First-principles data

AlTeI (space group P2_1/c) was studied in the study of doping limits (r²SCAN+rVV10, against HSE06's band edges), where its n-type Fermi-level pinning position below the conduction band edge equals 0.66 eV.
Within r2SCAN, ordered MgSe0.0625S0.9375(3 2 1) (space group I-43m) (remark: perhaps lowered by a distortion) is found to have a γ_surf of 0.96 J m-2.
Within r²SCAN+rVV10, ZrP2S7 (space group Fddd) is found to have a compression modulus of 20 GPa.
Zn7Cd8ZrSi16P32 (space group I-4) was studied in r2SCAN, where its maximum local magnetic moment equals 0.66 μB and its Js equals 0.02 T.
Within r²SCAN+U, V5Li4O10 (space group P1) is found to have an average volume per atom of 9.4 Å3/atom.
cubic ruthenium tetroxide was studied in r2SCAN, where its average volume per atom equals 15.6 Å3/atom.
Within r2SCAN, ZrTm4N5 (space group I4/m) is found to have a compression modulus of 205 GPa.
Bi8PtSi7O28 (space group P1) was studied in r2SCAN, where its elastic shear modulus equals 37 GPa and its tensile modulus equals 89 GPa.
CrGdTeO6 (space group P-31c) was studied in r2SCAN, where its maximum local magnetic moment equals 6.87 μB, its Js equals 0.00 T and its energy of the lowest non-ferromagnetic order relative to the ferromagnetic state equals -5 meV per magnetic atom.
Interstitial H in Li3ReN3 (space group P21/c) was studied in the study of a defect (r²SCAN, against HSE06's band edges), where its defect formation enthalpy at mid-gap EF under the growth conditions most favourable to the defect equals 1.10 eV and its H⁺ interstitial formation energy at the valence band edge equals -0.28 eV.
Within HSE06, W2O5 (tungsten pentoxide) (space group Cmmm) is found to have a calculated Eg of 0.00 eV.
ZrTe3 (zirconium tritelluride) (space group P2_1/m) was studied in r²SCAN+rVV10, where its interlayer sliding barrier equals 2.30 meV/Å² and its interlayer slip barrier (harder-to-shear interface if there are two) equals 2.30 meV/Å².
Within DD-r²SCANH with spin-orbit coupling, Ta3BiO9 (space group P2_1/m) is found to have a calculated Eg of 4.53 eV.
When SrSiN2 (P21/c) is measured, the optical gap is 4.2 eV (roughly, at an unstated temperature). SrSiN2 (space group P2_1/c) was studied in r2SCAN, where its calculated minimum direct band gap equals 3.59 eV.
Within r²SCAN+rVV10, Sc8N5(10-17) (space group R-3m) is found to have a γ_surf of 1.84 J m-2.
Within r²SCAN+U, CrLuO4 (space group I4_1/amd) is found to have a compression modulus of 149 GPa.
Within a fit to the RPA's screening (on r²SCAN's bands), ZnGeO3 (zinc metagermanate) (space group C2/c) is found to have an inverse screening length μ of 1.42 Å⁻¹.
Within r2SCAN, ZnZrGe2(1 1 1) (space group P4/nmm) is found to have a γ_surf of 1.20 J m-2.
The (131) surface of LaSc2Se4 (space group Cmcm) was studied in r2SCAN, where its γ_surf equals 0.61 J m-2.
Within r²SCAN+rVV10, He_i in ordered Mg0.5Hg0.5Se0.5S0.5 (space group R3m) is found to have a He binding energy (one added atom) of -0.44 eV, an excess volume of the cell with one added He atom over the pristine cell of 4.0 Å^3 and a change in total magnetic moment of the cell on adding one He atom of 0.00 μB.
Within PBEsol, CoZrSc2(0 3 1) (space group Pnma) (spin-restricted) is found to have a vacuum work function of 3.69 eV.
Ga2ZnGeN4 (space group Pmn2_1) was studied in r2SCAN, where its clamped-ion permittivity ε∞ computed with the r2SCAN functional equals 5.49.
Within HSE06 with spin-orbit coupling, TiTeSe (space group P2_1/m) is found to have a calculated Eg of 0.00 eV.
SrO3 (space group Aea2) was studied in a search for surface states (r²SCAN) (remark: may differ on a face or cut of like energy), where its calculated in-gap extent of unoccupied surface states below the bulk CBM equals 0.00 eV, its calculated extent of occupied surface states into the band gap equals 0.07 eV and its calculated energy range of the band gap covered by surface states equals 0.07 eV.